DFT results

[r²SCAN] tetragonal ordered In0.75Al0.25P in I-42m: B0 = 74 GPa
[r²SCAN] tetragonal AlCs2HF4 in P4/mmm: calculated band gap Eg = 4.91 eV
[the study of adsorption in HSE06 (starting from r2SCAN's structures)] hexagonal Zr5GeSb3 (10-10) surface in P63/mcm: adsorption energy E_ads of H at the HSE06 level = -1.10 eV, adsorption energy E_ads of S at the HSE06 level = -2.79 eV, E_ads(H) − E_ads(S) (HSE06) = 1.69 eV
[r²SCAN] triclinic WZr16Pb15O48 in P1: magnetization M = 0.03 μB/atom
[r²SCAN] Rb3GeS3 in C2/m: B0 = 21 GPa
[rev-vdW-DF2] orthorhombic Bi2SeS2 in Pnma: density = 7.14 g/cc, ΔE vs. competing phases = 9 meV per atom
[r2SCAN+rVV10] Bi3AlS6 in P21/m: magnetization M = 0.00 μB/atom
[r2SCAN+rVV10] monoclinic Sc6N5 in C2/m: magnetization M = 0.00 μB/atom
[r²SCAN] triclinic NbSc15Bi16O48 in P1: mean atomic volume = 13.8 Å³/atom
[r²SCAN] ε-In2S3 (01-12) surface: Ead (intact CH4, r2SCAN) = -0.09 eV
[r2SCAN+rVV10] chalcopyrite CdGeAs2 (211) surface: surface formation energy = 0.78 J m-2
[a search for hops corrected in HSE06 (with a learned potential, which alone relaxed some or all structures)] BaY2PdO5 in P4/mbm (remark: here with no correction for the supercell's size): HSE06 migration barrier of interstitial Cu along the lowest-energy path = 0.43 eV
[HSE06+MBD-FI (on r2SCAN+rVV10's structures)] BiSnO2Br in I4mm, scheme: MBD-FI, parts: layers: HSE06 exfoliation energy per unit area with many-body dispersion (MBD-FI) = 18.1 meV/Å^2
[r2SCAN+rVV10] rhombohedral CaRb4Cl6 in R-3c: magnetization M = 0.00 μB/atom
[r2SCAN+rVV10] tetragonal ordered CaTe0.5S0.5 in I-42d: density = 3.19 g/cc, ΔE vs. competing phases = 298 meV per atom, cohesive energy per atom = 4.41 eV atom⁻¹
[r2SCAN+rVV10] SrEu2Zn in P4/mmm: mean atomic volume = 36.1 Å³/atom
[r2SCAN, against HSE06's band edges] orthorhombic BeCd3O4 in Pmn21, K incorporated on the Cd sublattice: acceptor ionisation energy (EA − EV) = 0.77 eV, ionization energy of the deepest defect level, measured from the nearer band edge = 0.77 eV
[SCAN] monoclinic Ba2MgAs2O8 in P21/c: magnetization M = 0.00 μB/atom
[the Hubbard-I limit (on PBEsol, with multiplets scaled to measurement)] monoclinic TbCl2F in C2/c: f-ion valence in the Hubbard-I approximation = 3, energy to transfer an electron from the valence band to the f shell (Hubbard-I) = 6.1 eV
[r²SCAN] rhombohedral Ni7Nb6 in R-3m: B0 = 211 GPa
[r2SCAN+rVV10] tetragonal SnCdNa2Se4 in I-42m: density = 4.09 g/cc, cohesive energy per atom = 3.06 eV atom⁻¹
[r2SCAN+rVV10] tetragonal ThAsTe in P4/nmm: modulus of rigidity (G) = 39 GPa, modulus of elasticity in tension = 101 GPa
[r2SCANh] cubic GaCu6O8 in Fm-3m: formation energy from the elements = -0.90 eV atom⁻¹
[HSE] monoclinic MgAg2SiSe3S in Cm: calculated smallest direct band-gap energy Eg,dir = 1.99 eV, calculated SOC-corrected band gap = 1.90 eV
[r2SCAN+rVV10] tetragonal NiCsAs (001) surface in P4/nmm: surface formation energy = 0.13 J m-2
[r²SCAN] α-Ga2O3 in R-3c, nonmagnetic calculation: mean atomic volume = 9.6 Å³/atom [experiment: Ga2O3 (C2/m): volume 10.44 Å³/atom (273 K, diffraction)]
[r²SCAN] monoclinic MgCu2SiSe3S in Cm: magnetization M = 0.00 μB/atom
[r²SCAN] orthorhombic LaSbS3 in Pna21: modulus of rigidity (G) = 20 GPa, modulus of elasticity in tension = 52 GPa
[r²SCAN] monoclinic Ag4In4WO32Se7 (31-1) surface in Cm: surface formation energy = 0.46 J m-2
[derived from HSE06, and from the study of self-trapping (r2SCAN, with the carrier's self-interaction removed), with any spin-orbit correction] monoclinic GePN3 in Cc: calculated band gap (including any spin-orbit correction) minus the self-trapped hole level depth = 4.09 eV
[r²SCAN] monoclinic Al3Pd (120) surface in P21/m: vacuum work function = 4.32 eV
[r²SCAN] hexagonal Zr2GeTe in P63/mmc, nonmagnetic calculation: formation energy from the elements = -0.91 eV atom⁻¹